formula  space group  system  functional  remark  result  experimental value
cubic intermetallic MgYPd₂  Fm3̄m  -  HSE06  -  calculated E_g 0.00 eV  -
tetragonal intermetallic AuMg₄  I4/mmm  -  HISS  -  calculated E_g 0.00 eV  -
Hf2Ta2CN3  Cmmm  -  MACE-MPA-0 (machine-learned potential)  -  G_H 133.8 GPa; modulus of elasticity (Hill average) 350.5 GPa; Poisson's ratio (Voigt–Reuss–Hill average) 0.310; longitudinal wave velocity of the polycrystalline aggregate 5.886 km s⁻¹; polycrystalline shear wave velocity 3.090 km s⁻¹; θ_D^el 456.5 K  -
rhombohedral Sc₂SbAsO₆  R3m  -  r2SCAN  -  ΔE_f -2.55 eV atom⁻¹  -
tetragonal silver gallium telluride  I4̄2d  -  PET-OMat-S (machine-learned potential)  -  cell volume per atom 31.7 Å³/atom  volume = 29.51 Å³/atom (diffraction)
tetragonal intermetallic ZrGa  P4/mmm  using the ZrAl cell parameters  PBEsol  -  in-plane ρ_0 × λ (⊥ c) 8.149 10⁻¹⁶ Ω m²; ρλ along the c-axis 14.17 10⁻¹⁶ Ω m²  -
orthorhombic potassium sodium silver telluride (K₃NaAg₂Te₃)  Amm2  -  HSE06  -  calculated E_g 1.10 eV  -
cubic zinc selenide  -  ε_[110] = +0.5%, uniaxial  r2SCAN  -  energy difference ΔE with respect to the unstrained lattice 0.115 meV per atom; uniaxial normal stress (compression negative) 0.415 GPa  -
fluorite-type CuAl₂  Fm3̄m  -  PBEsol  -  longitudinal wave velocity of the polycrystalline aggregate 6.599 km s⁻¹; polycrystalline shear wave velocity 3.774 km s⁻¹; θ_D^el 498.7 K  CuAl2 (I4/mcm): Debye temperature = 402 K (single crystal, from elastic constants, pulse-echo-overlap elastic constants at 4.2 K)
rhombohedral tantalum molybdenum chromium oxide (TaMo₂CrO₆)  R3  -  MS1  doubtful: it includes the strain energy of another functional's geometry  ΔE_f -1.75 eV atom⁻¹  -
ZnAl2O4  Cmcm  -  LDA  doubtful: it includes the strain energy of another functional's geometry  ΔE_f -2.81 eV atom⁻¹  ZnAl2O4 (cubic, Fd-3m): formation enthalpy = -2071.1 kJ/mol, or -3.0665 eV/atom (298 K)
orthorhombic Zn₂Cd₃STe₄  Imm2  -  WC  -  calculated lowest direct bandgap 0.551 eV  -
tetragonal intermetallic AuZn  P4/nmm  -  SG4  -  N(E) within ~0.4 eV of E_F 0.309 states/eV per atom  -
tetragonal Ti₂W₂Ge₃Si₅  P4mm  -  PBEsol  -  C33 352.7 GPa; C44 181.2 GPa; Poisson's ratio (Voigt–Reuss–Hill average) 0.190; longitudinal wave velocity of the polycrystalline aggregate 6.658 km s⁻¹; polycrystalline shear wave velocity 4.120 km s⁻¹; θ_D^el 558.9 K  -
monoclinic Sn₂STe₃  Cm  -  HISS  -  calculated E_g 0.90 eV  -
orthorhombic intermetallic Au₃Cu₅  Cmmm  -  r2SCAN  -  cell length a 7.475 Å; unit cell dimension b 7.721 Å; c 3.833 Å; crystallographic density D_x 13.64 g/cm³; average nearest-neighbor distance ⟨d_NN⟩ 2.638 Å; smallest first-neighbour distance of gold 2.609 Å  -